Computed values

[HSE06@PBE] trigonal CdTe2Zn(11-20) (P3m1), thickness t = 6.8 Å: calculated direct gap Eg,dir = 2.579 eV
[r2SCAN+rVV10] diamond (C), (110)-oriented surface, 11.4 Å film with H-terminated surfaces: calculated direct gap Eg,dir = 2.412 eV; vs experiment: bulk C (Fd-3m): smallest direct gap = 7.3 eV (ultraviolet reflectance with Kramers-Kronig analysis)
[DFT-PBE] CsCl-type CsH (Pm-3m), (110) surface, 21.8 Å film: calculated direct gap Eg,dir = 2.695 eV; vs experiment: CsH (Fm-3m): band gap = 4.4 eV (at zero pressure)
[DFT-PBE] orthorhombic O2SZn3(100) (Imm2), thickness t = 3.5 Å: calculated direct gap Eg,dir = 2.541 eV
[DFT-PBEsol] orthorhombic GeMgN2(010) (Pna21), thickness t = 16.6 Å: calculated direct gap Eg,dir = 2.280 eV; vs experiment: GeMgN2 (Pna21): band gap = 4.28 eV (film, optical transmittance)
[DFT-PBE] monoclinic AlN2OTa (Cc): calculated direct gap Eg,dir = 3.144 eV
[DFT-PBEsol] rhombohedral As4Ga3In2Sb(11-20) (R3m), thickness t = 4.2 Å: calculated direct gap Eg,dir = 1.558 eV
[HSEsol] Ge3SSeTe (Cm): calculated direct gap Eg,dir = 0.264 eV
[HSE06@PBE] rhombohedral MgO2Zn (R-3m): calculated direct gap Eg,dir = 4.561 eV; vs experiment: MgO2Zn (alloy, P63mc): band gap = 4.5 eV (film)
[HSE06@PBE] LiZnN, (110) film, about 10 Å thick, with In for the outermost Li: calculated direct gap Eg,dir = 1.744 eV
[revTPSS] MgO (Fm-3m), (110) surface, 6.0 Å film: calculated direct gap Eg,dir = 2.125 eV; vs experiment: bulk MgO (Fm-3m): band gap = 7.8 eV
[HSE06@PBE] orthorhombic GeSi4Sn(100) (Imm2), 4.0 Å film with H-terminated surfaces: calculated direct gap Eg,dir = 2.260 eV
[DFT-HSE06] tetragonal HfO8Si2Th(100) (I-4m2), thickness t = 6.9 Å: calculated direct gap Eg,dir = 5.773 eV
[PBE+D3(BJ)] monoclinic GeS4Sn (P2/m), 2D sheet, layer count 3: calculated direct gap Eg,dir = 1.094 eV
[DFT-HSE06] tetragonal Pb4SSe3(110) (P4/mmm), thickness t = 15.1 Å: calculated direct gap Eg,dir = 1.157 eV
[GLLB-SC] zinc-blende CSn: calculated direct gap Eg,dir = 1.236 eV